Computed values

monoclinic PtSnS$_{2}$Se$_{2}$ (Pm, no. 6), sheet, 1-layer-thick film; GLLB-SC; calculated band gap: 1.51 eV
rhombohedral Cu$_{3}$InO$_{2}$ (R$\bar{3}$m, no. 166), (0001) surface plane, 9.7-Å-thick slab; r2SCAN meta-GGA (remark: doubtful: so small a gap may close between the k-points); calculated band gap: 0.08 eV
monoclinic PtIrSi$_{2}$ (P2$_{1}$/m, no. 11), (001) surface plane, 12.1-Å-thick slab; DFT (PBEsol); calculated band gap: 0.00 eV
stishovite (SiO2) (P42/mnm), (100) surface, 10.6 Å film; PBE0@PBE; calculated band gap: 7.27 eV [experiment: bulk SiO2 (P42/mnm): optical gap 8.75 eV (single crystal, 290 K, optical absorption threshold)]
monoclinic ReMoS$_{4}$ (C2/m, no. 12), sheet, 5-layer; r2SCAN+D3(BJ)-ATM; calculated band gap: 0.00 eV
ZnCd3Te3Se (R3m); HSE06 hybrid DFT; calculated band gap: 1.67 eV
tetragonal CuCoAl$_{2}$ (P4/mmm, no. 123), (110) surface plane, 6.0-Å-thick slab; DFT-LDA; calculated band gap: 0.00 eV
PtZr$_{3}$SeS$_{7}$, sheet; HSE06@PBE; calculated band gap: 1.55 eV
rock-salt CsCl (Fm-3m), (001) surface, 7.1 Å film; HSE06 hybrid DFT; calculated band gap: 5.72 eV [experiment: bulk CsCl (Pm-3m): band gap 8.0 eV]
hcp Ag, (10$\bar{1}$0) surface plane, 7.5-Å-thick slab; DFT (PBEsol); calculated band gap: 0.00 eV [experiment: bulk Ag (Fm-3m): band gap 0 eV (a metal, no gap)]
YSc4N5 (C2/m), (100) surface, 9.3 Å film; DFT (PBEsol); calculated band gap: 0.61 eV
orthorhombic Bi$_{2}$CdO$_{6}$ (Pmn2$_{1}$, no. 31); DFT (PBEsol) (remark: doubtful: the gap is so narrow that the bands may be crossed or inverted); calculated band gap: 0.11 eV
monoclinic ZrGeO$_{4}$ (C2/m, no. 12), (100) surface plane, 16.9-Å-thick slab; r2SCAN meta-GGA; calculated band gap: 4.15 eV
trigonal B$_{6}$N$_{3}$AsP$_{2}$ (P31m, no. 157); GW (G₀W₀@PBEsol); calculated band gap: 1.00 eV
monoclinic HgCdPbSeTe$_{2}$ (Cm, no. 8); PBE0; calculated band gap: 1.96 eV
Heusler Fe$_{2}$MnSi, (110) surface plane, 7.7-Å-thick slab; DFT-LDA; calculated band gap: 0.00 eV